Computed values

YCd₂ in P6/mmm | DFT-PBE | lattice constant a: 4.948 Å | lattice constant c: 3.502 Å | density: 7.016 g/cm³ | mean distance to the nearest neighbour: 3.022 Å | shortest distance between two atoms: 2.857 Å
SnSi2Ge3 in Cm | DFT-PBEsol | lattice constant a: 13.41 Å | lattice constant b: 4.046 Å | lattice constant c: 5.728 Å
FeCoNi in I4mm, Zn incorporated on the Fe sublattice (Zn_{Fe}), 1 in 9 | DFT-PBE | lattice constant a: 2.495 Å | lattice constant c: 10.83 Å | mean distance from the doped site to its 12 nearest neighbours: 2.549 Å | change in volume per atom: 0.305 %
La₂Mn₃AuSi₄ in C222, Zn incorporated on the Mn sublattice (Zn_{Mn}) (site 3 of 3), 1 in 9 | DFT (LDA) | lattice constant a: 5.719 Å | lattice constant b: 5.740 Å | lattice constant c: 10.22 Å | mean distance from the doped site to its 4 nearest neighbours: 2.431 Å | change in volume per atom: 0.243 %
TiCrN2 in P4/mmm | DFT (r2SCAN) | lattice constant a: 2.977 Å | lattice constant c: 4.184 Å
ordered MoS₀.₇₅Se₁.₂₅ in P3m1, P incorporated on the S sublattice (P_{S}) (site 1 of 3), 1 in 9 | PBE+D3(BJ) | lattice constant a: 3.235 Å | lattice constant c: 24.79 Å | mean distance from the doped site to its 3 nearest neighbours: 2.409 Å | change in volume per atom: -0.444 %
sulvanite-type copper tantalum selenide | DFT (r2SCAN) | lattice constant a: 5.666 Å | density: 6.274 g/cm³ | mean distance to the nearest neighbour: 2.445 Å | mean distance from Se to its 4 nearest neighbours: 2.448 Å; vs observed: a = 5.664 Å (powder)
Y₂C₂IBr, two-dimensional (2D) nanosheet | DFT (LDA) | lattice constant a: 3.744 Å | lattice constant b: 6.930 Å | height between the outermost atoms: 6.732 Å
TiMoN₂ in P6̄m2 | DFT-PBEsol | lattice constant a: 3.495 Å | lattice constant c: 4.218 Å | density: 6.395 g/cm³ | mean distance to the nearest neighbour: 2.018 Å | shortest distance between two atoms: 2.018 Å
vacancy-ordered double perovskite Rb2SnBr6 in Fm-3m | DFT-PBE | lattice constant a: 10.99 Å | density: 3.845 g/cm³ | mean distance to the nearest neighbour: 2.924 Å | shortest distance between two atoms: 2.649 Å; vs observed: a = 10.577 Å (single crystal, 101 K, single-crystal X-ray diffraction)
FeBr3 in R-3, under -2.4% of biaxial strain in the (0001) plane | rVV10 | lattice constant a: 6.324 Å | lattice constant c: 18.09 Å; vs observed: unstrained FeBr3 (α-TiCl3 type, R-3): a = 6.42, c = 18.4 Å (X-ray diffraction)
Sr2ZnN2 in I4/mmm, Bi substituting for Sr, 1 in 10 | DFT (r2SCAN) | lattice constant a: 3.822 Å | lattice constant c: 12.95 Å | mean distance from the doped site to its 5 nearest neighbours: 2.749 Å | change in volume per atom: -0.819 %
tetragonal BaPbO3 in I4/mcm, F substituting for O (6-fold site), 8.33% F | DFT-PBEsol | lattice constant a: 6.023 Å | lattice constant c: 8.857 Å | mean distance from the doped site to its 2 nearest neighbours: 2.313 Å | change in volume per atom: 2.682 %
nevskite (bismuth monoselenide) in P3̄m1, Pb incorporated on the Bi sublattice (Pb_{Bi}) (site 2 of 3), 1 in 18 | PBE+D3(BJ) | lattice constant a: 4.187 Å | lattice constant c: 22.87 Å | mean distance from the doped site to its 6 nearest neighbours: 3.041 Å | change in volume per atom: -0.266 %
ScInZr₂N₄ in R3m, Ga incorporated on the In sublattice (Ga_{In}), 1 in 4 | DFT (r2SCAN) | lattice constant a: 3.237 Å | lattice constant c: 31.55 Å | mean distance from the doped site to its 6 nearest neighbours: 2.241 Å | change in volume per atom: -1.442 %
Na₂LiSbO₄ in P6̄m2, under -1% of biaxial strain in the (0001) plane (on the ordered crystal's own axes) | DFT-PBEsol | lattice constant a: 3.566 Å | lattice constant c: 9.315 Å
Zr₈CN₇ in C2/m, B incorporated on the N sublattice (B_{N}) (site 3 of 4), 14.3% B | DFT-PBE | lattice constant a: 21.55 Å | lattice constant b: 3.284 Å | lattice constant c: 5.694 Å | mean distance from the doped site to its 6 nearest neighbours: 2.339 Å | change in volume per atom: 2.432 %
Ge3N4 in P31c | DFT-PBEsol | lattice constant a: 8.224 Å | lattice constant c: 5.946 Å; vs observed: a = 8.202, c = 5.941 Å (powder)
ordered AlSb₀.₅As₀.₅ in P4̄m2 | DFT-PBE | lattice constant a: 4.226 Å | lattice constant c: 5.980 Å
ordered Sc₀.₇₅In₀.₂₅N in P4/mmm, Si incorporated on the N sublattice (Si_{N}) (site 2 of 3), under -2.4% of biaxial strain in the (001) plane, 1 in 16 | DFT-PBE | lattice constant a: 4.462 Å | lattice constant c: 5.084 Å | mean distance from the doped site to its 6 nearest neighbours: 2.610 Å | change in volume per atom: 9.282 %
zirconium orthosilicate in C2 | DFT (r2SCAN) | lattice constant a: 9.606 Å | lattice constant b: 4.190 Å | lattice constant c: 9.759 Å | β of the conventional cell: 94.98 °
ordered Sn₀.₅Si₀.₅O₂ in Cmmm | DFT-PBEsol | lattice constant a: 6.271 Å | lattice constant b: 6.433 Å | lattice constant c: 2.953 Å
P2-sodium cobalt oxide in P6₃/mmc, Zn incorporated on the Co sublattice (Zn_{Co}), 1 in 8 | DFT-PBE | lattice constant a: 2.944 Å | lattice constant c: 10.53 Å | mean distance from the doped site to its 6 nearest neighbours: 2.086 Å | change in volume per atom: 1.811 %
rock-salt PbTe in Fm-3m, P substituting for Te, 1 in 16 | DFT (r2SCAN) | lattice constant a: 6.501 Å | mean distance from the doped site to its 6 nearest neighbours: 3.016 Å | change in volume per atom: -1.575 %
TaMnAl₁₀ in P312 | DFT-PBEsol | lattice constant a: 4.875 Å | lattice constant c: 8.777 Å
LiRh2As in Fm-3m, Ag substituting for Rh, 1 in 16 | DFT-PBEsol | lattice constant a: 5.880 Å | mean distance from the doped site to its 8 nearest neighbours: 2.576 Å | change in volume per atom: 1.504 %
PtPdSe4 in P21/c, I substituting for Se (site 2 of 2), 1 in 16 | rev-vdW-DF2 | lattice constant a: 5.957 Å | lattice constant b: 7.865 Å | lattice constant c: 5.809 Å | mean distance from the doped site to its 3 nearest neighbours: 2.787 Å | change in volume per atom: 1.937 %
ordered Si₀.₅Ge₀.₅ in Pm | DFT-PBE | lattice constant a: 6.866 Å | lattice constant b: 3.968 Å | lattice constant c: 6.867 Å
CaHfIrZn in F4̄3m | DFT-PBEsol | lattice constant a: 6.639 Å | density: 10.81 g/cm³ | mean distance to the nearest neighbour: 2.875 Å | shortest distance between two atoms: 2.875 Å
SnSi₂CGe₂ in P3m1 | DFT (LDA) | lattice constant a: 3.768 Å | lattice constant c: 9.262 Å
TaNb₃S₄Se₄ in P3m1 | PBE+D3(BJ) | lattice constant a: 3.363 Å | lattice constant c: 23.96 Å
ZrSnS₄, two-dimensional (2D) nanosheet | DFT-PBE | lattice constant a: 3.682 Å | lattice constant b: 6.488 Å | mean distance to the nearest neighbour: 2.574 Å | height between the outermost atoms: 2.932 Å | mean distance from Zr to its 6 nearest neighbours: 2.593 Å